{"formula": "rutile (TiO₂)", "observed": "band gap = 3.05 eV (rutile)", "xc": "GW (G0W0@LDA)", "theoretical energy gap [eV]": 3.19}
{"formula": "Pb3Zn2SeTe4", "sg": "C2/m", "xc": "HSE03", "theoretical energy gap [eV]": 0.66}
{"formula": "orthorhombic SrPbSn₂O₆", "sg": "Amm2", "case": "uniaxially strained by -1.5% along [010]", "xc": "PBE+D3(BJ)", "theoretical energy gap [eV]": 1.20}
{"formula": "tetragonal Sc₂IrCoO₆", "sg": "P4mm", "xc": "rev-vdW-DF2", "theoretical energy gap [eV]": 0.00}